C4H8N12O6 (P21/c): theory against experiment

Volume: calculated: rVV10 9.651 Å³/atom; r2SCAN+rVV10 9.34 Å³/atom | lab: 10.07 Å³/atom (293 K, diffraction)